Calculated properties

Within revPBE, a neutral Lu vacancy defect in InLuLi2 (Fm-3m) (32-atom cell, from the pure elements) (remark: doubtful: it includes the strain energy of another functional's geometry) is found to have an energy of formation of 0.13 eV.
Within DFT (LDA), substitutional Hg on the Ga site in cubic gallium(III) nitride (1 in 16) (remark: doubtful: it includes the strain energy of another functional's geometry) is found to have an energy of substitution of 4.61 eV.
SnSi3 (P-3m1) was studied in HSE03, where its calculated smallest direct gap equals 0.332 eV.
Within DFT-r2SCAN, Ge substituting for Ga in InGaO3 (R3c) (1 in 8) is found to have a length of lattice vector a of 5.283 Å, a lattice constant c of 13.84 Å, an average distance from the impurity site to the 6 nearest atoms of 1.945 Å and a per-atom volume change ΔV/V0 of 0.848 %.
Al2InSb3 (100) (Imm2) (8.9 Å film) was studied in HSE06@PBE, where its ionisation energy equals 5.07 eV.
Within vdW-DF-cx, an atomically thin sheet of zinc tungstate (C2/c) (3 layers) is found to have an ionisation energy of 7.67 eV.
An atomically thin sheet of GaInSe2 (R3m) (1 layer) was studied in PBE+D3(BJ), where its enthalpy of formation equals -0.44 eV per atom.
An atomically thin sheet of GaInS2 (P6_3mc) (1 layer) was studied in optB88-vdW, where its hole effective mass (harmonic mean over directions) equals 3.590 m_0.
Within MACE-MPA-0+D3(BJ) (machine-learned potential), a neutral Ga vacancy defect in corundum-type gallium(III) oxide (40-atom cell, Ga-rich) is found to have an energy of formation of 9.53 eV.
Within r2SCAN+D3(BJ)-ATM, I substituting for Se in ZrSSe (P3m1) (1 in 9) is found to have an energy of substitution of 0.31 eV.
Within DFT-r2SCAN, Al2Mg (Cmcm) is found to have a calculated band gap of 0.00 eV.
Within DFT-PBEsol, ilmenite cadmium titanium oxide (10-11) (17.3 Å film) is found to have a calculated smallest direct gap of 2.894 eV. When CdTiO3 (R-3) is measured, the band gap is 4.03 eV (film, 174.85 nm, UV-Vis transmission).
Substitutional Zr on the Ti site (site 3 of 3) in Ta5Ti3C4 (P3m1) (11.1% Zr) was studied in DFT-PBEsol, where its electronic density of states near the Fermi level (within about 0.4 eV) equals 0.622 states/eV per atom.
Within DFT-PBEsol, a neutral Cu vacancy in CuO (P42/mmc) (32-atom cell) is found to have a mean outward relaxation of the nearest neighbours around the defect of 0.184 Å and a maximum atomic displacement in the host lattice of 0.189 Å.
MoWO6 (P4/nmm) was studied in DFT-PBEsol, where its length of lattice vector a equals 5.287 Å and its lattice constant c equals 7.977 Å.
Within DFT-r2SCAN, monoclinic cupric fluoride (001) (P2_1/c) (4.7 Å film) is found to have a work function of 7.70 eV.
Within DFT (LDA), GaScN2 (11-20) (P3m1) (10.2 Å film) is found to have an ionisation energy of 4.66 eV.
Within DFT-r2SCAN, AlCuNi (110) (I4mm) (10.3 Å film) (remark: doubtful: it includes the strain energy of another functional's geometry) is found to have a surface energy γ of 1.61 J/m^2.
Within DFT-r2SCAN, MnP-type palladium monosilicide (010) (6.9 Å film) (remark: doubtful: it includes the strain energy of another functional's geometry) is found to have a surface energy γ of 1.49 J/m^2.
Within PET-MAD-S 1.6 (machine-learned potential), PbAg3Y3Si2 (P-6) is found to have an enthalpy of formation of -0.58 eV per atom.
Within DFT-PBEsol, the (110) surface of B2 PdAl (Pm-3m) (8.7 Å film) is found to have an electronic density of states near the Fermi level (within about 0.2 eV) of 0.399 states/eV per atom.
Within PBE0@PBE, low cristobalite (silicon dioxide) is found to have a calculated largest Eg near the Fermi energy of 8.030 eV and a calculated energy of the lowest unoccupied state relative to the highest occupied state of 8.030 eV. As measured, SiO2 (phase not stated) has a band gap of 9.0 eV (300 K).
Within DFT-PBE, ZnMnTe2 (10-10) (P-3m1) (7.1 Å film) is found to have a mean NN distance of 2.776 Å, a film thickness measured between the outermost atomic centers of 5.994 Å and a minimum distance between any two atoms of 2.725 Å.
Within HSE06@PBE, rock-salt lithium chloride (110) (9.1 Å film) is found to have an electron affinity χ of 1.41 eV.
Within DFT-PBE, Sn2GeSi (Cm) is found to have a length of lattice vector a of 7.520 Å, a unit-cell parameter b of 4.343 Å, a lattice constant c of 7.521 Å, a ρ of 4.849 g/cm³, a mean NN distance of 2.646 Å and an average distance between Ge and its 4 nearest neighbours of 2.674 Å.
Within PBEsol+D3, the (110) surface of thortveitite-type In2Ge2O7 (C2/m) (10.6 Å film) is found to have an ionisation energy of 7.34 eV.
Within DFT (LDA), an atomically thin sheet of Mo3S5Se (Cm) (1 layer) is found to have a cleavage energy Ecl of 0.35 J/m^2.
lithium borocarbide (11-20) (P6_3/mmc) (6.9 Å film) was studied in PBE0@PBE, where its calculated smallest direct gap equals 2.308 eV.
A neutral Te vacancy defect (next to 4 Cd) in Cd4MgSe3Te2 (Cm) (30-atom cell) was studied in PBE0@PBE, where its calculated largest Eg near the Fermi energy equals 2.695 eV and its calculated energy of the lowest unoccupied state relative to the highest occupied state equals 2.695 eV.
A neutral Te vacancy defect (3-fold site) in rhombohedral antimony(III) telluride (R-3m) (under +2% of biaxial strain in the (0001) plane, 35-atom cell) was studied in HSE06@PBE, where its calculated largest Eg near the Fermi energy equals 0.281 eV and its calculated energy of the lowest unoccupied state relative to the highest occupied state equals 0.281 eV. Experimentally, undoped Sb2Te3 (R-3m) has a band gap of 0.3 eV (300 K).
Within DFT-PBEsol, the (10-10) surface of Sc2InN3 (P-3m1) (11.1 Å film) is found to have an ionisation energy of 3.74 eV.
SnCdRh2 (Fm-3m) was studied in DFT-PBEsol, where its enthalpy of formation equals -0.37 eV per atom.